Calculated properties

We ran G0W0 with the Bethe-Salpeter equation (from r2SCAN) on Hf3SnO8 (space group P1) and found that its theoretical G0W0+BSE optical gap is 5.30 eV, its lowest direct excitonic transition energy from G₀W₀ and the Bethe–Salpeter equation is 5.31 eV and its theoretical exciton binding energy included in the optical gap is 0.50 eV.
We ran G0W0 with the Wannier-Mott model (from r2SCAN) on tetradymite-type Sb₂Te₂Se (remark: with the binding by the Wannier-Mott model) and found that its theoretical G0W0+BSE optical gap is 0.38 eV and its lowest direct excitonic transition energy from G₀W₀ and the Bethe–Salpeter equation is 0.38 eV. In the lab, it shows a band gap of 0.34 eV (296 K, optical transmission).
We ran G0W0 with the Bethe-Salpeter equation (from r2SCAN) on perovskite CaSnO₃ (remark: estimated for the indirect exciton, with the direct one at 4.56 eV) and found that its theoretical G0W0+BSE optical gap is 4.46 eV. Measurements on it find a band gap of 4.4 eV (powder, diffuse reflectance).
When tetragonal Zn₂SnS₄ (space group #121) is calculated with G0W0 with the Wannier-Mott model (from r2SCAN) (remark: with the binding by the Wannier-Mott model), the theoretical G0W0+BSE optical gap is 3.11 eV and the lowest direct excitonic transition energy from G₀W₀ and the Bethe–Salpeter equation is 3.11 eV.
When hexagonal Sc₂(SeO₃)₃ (space group #176) is calculated with G0W0 with the Bethe-Salpeter equation (from r2SCAN) (remark: estimated for the indirect exciton, with the direct one at 6.17 eV), the theoretical G0W0+BSE optical gap is 6.05 eV.
When tetragonal Cd₇Be₈SnO₁₆ (space group #82) is calculated with G0W0 with the Bethe-Salpeter equation (from r2SCAN), the theoretical G0W0+BSE optical gap is 1.16 eV and the theoretical exciton binding energy included in the optical gap is 0.40 eV.
We ran G0W0 with the Bethe-Salpeter equation (from r2SCAN) on HoTa3O9 (space group P21/m) (remark: estimated for the indirect exciton, with the direct one at 4.73 eV; 4f levels left out) and found that its theoretical G0W0+BSE optical gap is 4.61 eV.
We ran G0W0 with the Bethe-Salpeter equation (from r2SCAN) on Ba2MgO3 (space group Immm) (remark: estimated for the indirect exciton, with the direct one at 3.02 eV) and found that its theoretical G0W0+BSE optical gap is 2.81 eV.
When tetragonal Cd₃BeS₄ (space group #121) is calculated with G0W0 with the Wannier-Mott model (from r2SCAN) (remark: with the binding by the Wannier-Mott model), the theoretical G0W0+BSE optical gap is 2.99 eV and the lowest direct excitonic transition energy from G₀W₀ and the Bethe–Salpeter equation is 2.99 eV.
When calcium-ferrite-type CaGa2O4 (space group Pnma) is calculated with G0W0 with the Bethe-Salpeter equation (from r2SCAN) (remark: estimated for the indirect exciton, with the direct one at 5.58 eV), the theoretical G0W0+BSE optical gap is 5.44 eV.
When rhombohedral Bi₃ScO₆ (space group #148) is calculated with G0W0 with the Bethe-Salpeter equation (from r2SCAN) (remark: estimated for the indirect exciton, with the direct one at 3.61 eV), the theoretical G0W0+BSE optical gap is 3.46 eV.
We ran G0W0 with the Bethe-Salpeter equation (from r2SCAN) on cubic YSc₃O₆ (space group #206) and found that its theoretical G0W0+BSE optical gap is 5.67 eV, its lowest direct excitonic transition energy from G₀W₀ and the Bethe–Salpeter equation is 5.73 eV and its theoretical exciton binding energy included in the optical gap is 0.58 eV.
When alpha-Al2O3 (space group R-3c) is calculated with G0W0 with the Bethe-Salpeter equation (from r2SCAN), the theoretical G0W0+BSE optical gap is 9.16 eV, the lowest direct excitonic transition energy from G₀W₀ and the Bethe–Salpeter equation is 9.16 eV and the theoretical exciton binding energy included in the optical gap is 0.48 eV. Measurements on Al2O3 (R-3c) find a band gap of 9.0 eV (sapphire, 300 K).
We ran G0W0 with the Bethe-Salpeter equation (from r2SCAN) on triclinic ordered Hf₀.₇₅Zr₀.₂₅O₂ (space group #2) and found that its theoretical G0W0+BSE optical gap is 5.41 eV, its lowest direct excitonic transition energy from G₀W₀ and the Bethe–Salpeter equation is 5.47 eV and its theoretical exciton binding energy included in the optical gap is 0.57 eV.
We ran G0W0 with the Bethe-Salpeter equation (from r2SCAN) on triclinic Ga₂GeO₅ (space group #2) (remark: estimated for the indirect exciton, with the direct one at 5.17 eV) and found that its theoretical G0W0+BSE optical gap is 5.07 eV.
When ZrW2O8 (space group C2/c) is calculated with G0W0 with the Bethe-Salpeter equation (from r2SCAN), the theoretical G0W0+BSE optical gap is 4.54 eV, the lowest direct excitonic transition energy from G₀W₀ and the Bethe–Salpeter equation is 4.56 eV and the theoretical exciton binding energy included in the optical gap is 1.06 eV. When ZrW2O8 (P213) is measured, the band gap is 4.0 eV.